Calculated properties

P replacing Te (PTe) (site 3 of 3) in a sheet of ordered Sb$_2$Se$_{1.5}$Te$_{1.5}$ (1 in every 6 substituted) was studied in r²SCAN (remark: doubtful: the moment doesn't fit the electron count, so bands are partly filled on this k-mesh), where its theoretical max. energy gap near E$_F$ equals 0.715 eV and its theoretical HOMO-LUMO gap equals 0.000 eV.

Within PBE, orthorhombic MgGeN2 in Pna21 is found to have a theoretical max. energy gap near E$_F$ of 3.002 eV and a theoretical HOMO-LUMO gap of 3.002 eV. Experiment gives MgGeN2 (Pna21) a band gap of 4.28 eV (film, optical transmittance).

Within rev-vdW-DF2, vanadium replacing W in 3R-tungsten disulfide in R3m (doped with 25% vanadium) is found to have a theoretical max. energy gap near E$_F$ of 0.741 eV and a theoretical HOMO-LUMO gap of 0.000 eV. Experiment gives undoped WS2 (3R, R3m) an optical gap of 2.07 eV.

Within HSE06, ordered W$_{0.5}$Mo$_{0.5}$O$_3$ in P4mm is found to have a theoretical max. energy gap near E$_F$ of 1.216 eV and a theoretical HOMO-LUMO gap of 1.216 eV.

Within PBE, Hg$_3$AsSe$_3$SI in P6$_3$mc is found to have a theoretical max. energy gap near E$_F$ of 1.265 eV and a theoretical HOMO-LUMO gap of 1.265 eV.

A neutral Cd-on-Zn antisite defect (CdZn) in ordered Cd$_{0.5}$Hg$_{0.25}$Zn$_{0.25}$Te in P3m1 (cell size N$_{atoms}$ = 32) was studied in PBEsol, where its theoretical max. energy gap near E$_F$ equals 0.233 eV and its theoretical HOMO-LUMO gap equals 0.233 eV.

A neutral S-on-Si antisite in tetragonal SiS2 in I-42d (24-atom cell) was studied in PBE, where its theoretical max. energy gap near E$_F$ equals 1.018 eV and its theoretical HOMO-LUMO gap equals 1.018 eV.

Within HSE06, Hf2Si3C5 in Cm is found to have a theoretical max. energy gap near E$_F$ of 1.526 eV and a theoretical HOMO-LUMO gap of 1.526 eV.

Within PBE, Ga3AlAs4 in Pmm2 is found to have a theoretical max. energy gap near E$_F$ of 0.737 eV and a theoretical HOMO-LUMO gap of 0.737 eV. Experimentally, Ga0.75Al0.25As (alloy, F-43m) has a band gap of 1.81 eV (film, 300 K, direct, reflectivity).

Ge substituting for Sn in chalcopyrite BeSnAs2 in I-42d (1 in 8) was studied in HSEsol, where its theoretical max. energy gap near E$_F$ equals 1.221 eV and its theoretical HOMO-LUMO gap equals 1.221 eV.

Within PBE0, CsInMoWO8 in P3m1 is found to have a theoretical max. energy gap near E$_F$ of 6.462 eV and a theoretical HOMO-LUMO gap of 6.462 eV.

Hf2ZrTiO8 in Pmm2 was studied in r²SCANh, where its theoretical max. energy gap near E$_F$ equals 3.299 eV and its theoretical HOMO-LUMO gap equals 3.299 eV.

ordered Mg$_{0.5}$Cd$_{0.25}$Zn$_{0.25}$O in P3m1 was studied in HSE06@PBE, where its theoretical max. energy gap near E$_F$ equals 2.366 eV and its theoretical HOMO-LUMO gap equals 2.366 eV.

Within r²SCAN+rVV10, a neutral O-site vacancy (VO) in chromatite (calcium chromate) (cell size N$_{atoms}$ = 36) is found to have a theoretical max. energy gap near E$_F$ of 1.226 eV and a theoretical HOMO-LUMO gap of 0.028 eV.

Within r²SCAN, a neutral Sb interstitial in GaAl4Sb5 in Imm2 (30-atom cell) is found to have a theoretical max. energy gap near E$_F$ of 0.362 eV and a theoretical HOMO-LUMO gap of 0.000 eV. Experiment gives Al0.8Ga0.2Sb (alloy, F-43m) a band gap of 1.49 eV (300 K, cast ingot, p-type 8.6e17 to 2.8e18 cm-3, optical).

ordered Ga$_{0.75}$Al$_{0.25}$N in Pm was studied in PBEsol, where its theoretical max. energy gap near E$_F$ equals 2.149 eV and its theoretical HOMO-LUMO gap equals 2.149 eV. Measurements on Ga0.75Al0.25N (alloy, P63mc) find a band gap of 3.95 eV (film, 106 nm, 300 K, spectroscopic ellipsometry).